{"compound": "tetragonal ZnV₂O₄", "system": "Cd replacing Zn, 1-in-4 replacement", "method": "HSE06", "remark": "not the ground state; doubtful: it includes the strain energy of another functional's geometry", "energy of substitution [eV]": 1.0}
{"compound": "Cs₄BeAsP", "space_group": "R3m, no. 160", "method": "PBEsol", "electron effective mass [m_0]": 0.30}
{"compound": "Pt₂Ag(1 0 0) surface", "space_group": "P2₁/m, no. 11", "system": "slab thickness = 8.1 Å", "method": "HISS+SOC", "theoretical bandgap energy [eV]": 0.0}
{"compound": "TiMo₃", "space_group": "Cmmm, no. 65", "method": "TASK", "near-Fermi-level density of states (DOS, window half-width ≈ 0.2 eV) [states/eV per atom]": 0.787, "average Fermi velocity [10⁵ m/s]": 4.914}
{"compound": "La₂AuGe(1 1 0) surface", "space_group": "P4/mmm, no. 123", "system": "slab thickness = 10.3 Å", "method": "BEEF-vdW", "work function Φ [eV]": 3.5}
{"compound": "Sr₅AgZn₄", "space_group": "P4/mmm, no. 123", "method": "PBEsol", "lowest zone-center optical phonon frequency (negative if imaginary) [1/cm]": 37.09}
{"compound": "CrAsS₄", "space_group": "C2/m, no. 12", "method": "HSE06", "theoretical bandgap energy [eV]": 1.5}
{"compound": "ScZrRu₂", "space_group": "Fm3̄m, no. 225", "method": "WC", "near-Fermi-level density of states (DOS, window half-width ≈ 0.2 eV) [states/eV per atom]": 0.441, "average Fermi velocity [10⁵ m/s]": 6.543}
{"compound": "InGa5Sb6", "space_group": "R3", "system": "neutral Ga interstitial, 24-atom cell, from the pure elements", "method": "SCAN+rVV10", "remark": "doubtful: it includes the strain energy of another functional's geometry", "defect formation enthalpy ΔH_f [eV]": 1.4}
{"compound": "Mg₂IrSi₂(1 0 0) surface", "space_group": "P4/mbm, no. 127", "system": "slab thickness = 12.4 Å", "method": "PBEsol", "near-Fermi-level density of states (DOS, window half-width ≈ 0.2 eV) [states/eV per atom]": 0.436}
{"compound": "MgCu₂O₃", "space_group": "Pmmn, no. 59", "method": "r2SCAN", "theoretical bandgap energy [eV]": 0.0, "expt.": "band gap = 1.0 eV"}
{"compound": "Ag₂Zn₂InGaS₆", "space_group": "P1, no. 1", "method": "LDA", "electron effective mass [m_0]": 0.12}